Simulation summary

With DFT-PBEsol, we obtain for In₄GaAs₂Sb₃(010) surface (Cm, No. 8) (4.4 Å thick layer) a CBM depth below vacuum of 3.7 eV.
With DFT-r2SCAN, we obtain for PtCuAl₄(101) surface (P4/mmm, No. 123) (6.7 Å thick layer) a density of states within about 0.2 eV of the Fermi energy of 0.315 states/eV per atom.
Calculations on HfSTe (P3m1, No. 156) with optB88-vdW yield a density of states within about 0.4 eV of the Fermi energy of 0.134 states/eV per atom.
With DFT-PBE, we obtain for Mg₂GeSiN₄ (Pc, No. 7) a computed band gap Eg of 3.3 eV.
Calculations on ilmenite-type MgSnO₃(0001) surface (18.8 Å thick layer) with DFT-PBEsol yield an ionization potential (IP) of 6.2 eV.
Calculations on GaP(112̄0) surface (R3̄m, No. 166) (3.9 Å thick layer) with PET-OMAD-S (machine-learned potential) yield a surface energy σ of 0.8 J m-2. When GaP (F-43m) is measured, the surface energy is 2.6 J/m² (single crystal, (100) face, indentation bend fracture).
With r²SCAN+D4, we obtain for a sheet of MgAl2S4 (R-3m) (2 layers) an ionization potential (IP) of 5.6 eV.
Calculations on RbLiO(112̄0) surface (P6₃/mmc, No. 194) (3.4 Å thick layer) with HSE06@PBE yield a computed smallest valence-to-conduction band gap at the same k-point of 1.999 eV.
With DFT-PBEsol, we obtain for a Si-on-Sb substitution (Si_Sb) (next to 1 Cu and 3 Mg) in SrMgCuSb₂ (P3m1, No. 156) (on 1 of 12 sublattice sites) a density of states within about 0.4 eV of the Fermi energy of 0.477 states/eV per atom.
With PBE0@PBE, we obtain for the (001) surface of CsBSe3 (P21/c) (5.9 Å film) a computed smallest valence-to-conduction band gap at the same k-point of 3.374 eV.
With SevenNet-l3i5 (machine-learned potential), we obtain for As substituting for O in SrCaO2 (R-3m) (1 in 14) a substitutional energy of 6.3 eV.
With DFT-HSE06, we obtain for Al₅GaPAs₂Sb₃ (Pm, No. 6) (remark: doubtful: it includes the strain energy of another functional's geometry) a ΔE_mix vs. Pm Ga₆PAs₂Sb₃ and Pm Al₆PAs₂Sb₃ of 8.776 meV/atom.
With HSE06@PBE, we obtain for the (10-10) surface of wurtzite ZnS (P63mc) (10.0 Å film) a CBM depth below vacuum of 3.5 eV. When ZnS (zincblende, F-43m) is measured, the electron affinity is 3.9 eV.
Calculations on a neutral Al-on-As antisite defect (Al_As) (3-fold site) in AlB₃P₂As₂ (R3m, No. 160) (calculated in a cell of 32 atoms) with DFT-HSE06 yield a computed width of the largest electronic gap close to EF of 0.594 eV, a computed occupied-unoccupied gap of 0.000 eV, a total magnetization of the cell of 0.000 μB and a maximum local spin moment of 0.000 μB.
Calculations on Sc₄Co₇Ge₆ (Im3̄m, No. 229) with DFT-PBEsol yield a density of states within about 0.4 eV of the Fermi energy of 0.615 states/eV per atom.
Calculations on bcc W with DFT-r2SCAN yield an average volume per atom of 16 A^3/atom. When it is measured, the volume is 15.85 Å³/atom (298 K, diffraction).
Calculations on Cs2PbGeIBr5 (I4mm) with DFT-PBE yield an effective mass of electrons of 0.16 m₀.
With DFT-PBE, we obtain for a neutral vacant Ta site (Va_Ta) (site 2 of 2) in Ta₃VO₈ (Cmmm, No. 65) (24-site supercell, all Δμ = 0 relative to the elemental phases) a formation energy of 2.9 eV.
With vdW-DF-cx, we obtain for Li₂BiNbO₆(112̄0) surface (R3̄, No. 148) (5.1 Å thick layer) a CBM depth below vacuum of 5.4 eV.
With DFT-PBEsol, we obtain for a slab cut parallel to the (010) plane of ordered In₀.₅Ga₀.₅N (around 12 Å in thickness, indices relative to the ordered structure's axes, outermost In exchanged for Sc) a CBM depth below vacuum of 2.5 eV.
With DFT-r2SCAN, we obtain for InGa₄As₄Sb(112̄0) surface (R3m, No. 160) (8.3 Å thick layer) a CBM depth below vacuum of 3.9 eV.
Calculations on zinc blende CdTe (F4̄3m, No. 216) with HSE06@PBE yield a computed smallest valence-to-conduction band gap at the same k-point of 1.258 eV. Experimentally, it has a band gap of 1.45 eV (bulk).
Calculations on wurtzite InN (P63mc) with DFT (LDA) yield an average volume per atom of 15 A^3/atom. Measurements on it find a volume of 15.39 Å³/atom (diffraction).
Calculations on a (111) film of Rh (about 9 Å thick, with Pt for the outermost Rh) with SCAN yield an E_vac − EF of 5.6 eV.